| compound | symmetry | experimental value | method | average DOS within approximately ±0.2 eV of the Fermi level [states/eV per atom] | avg. Fermi velocity vF [10⁵ m/s] | ħω_p (directional average) [eV] | ρ × λ (directional average) [10⁻¹⁶ Ω m²] | energy per atom referenced to the Fddd structure [meV/atom] |
|---|---|---|---|---|---|---|---|---|
| titanium disilicide | #225 | TiSi2 (Fddd): plasma energy 4.2 eV (Drude fit to optical constants) | PBEsol | 1.077 | 3.584 | 5.249 | 7.667 | 760.2 |